{"formula": "Pd5Hg", "sg": "P3m1", "xc": "PBE", "atomic volume [Å^3/atom]": 16.3}
{"formula": "W", "sg": "I4/mmm", "xc": "r2SCAN", "atomic volume [Å^3/atom]": 16.3, "experiment": "W (Im-3m): volume 15.85 Å³/atom (298 K, diffraction)"}
{"formula": "NbW", "sg": "R-3m", "xc": "PET-OMat-S (machine-learned potential)", "atomic volume [Å^3/atom]": 17.6}
{"formula": "InAlAsSb", "sg": "Pm", "xc": "r2SCAN", "atomic volume [Å^3/atom]": 28.8}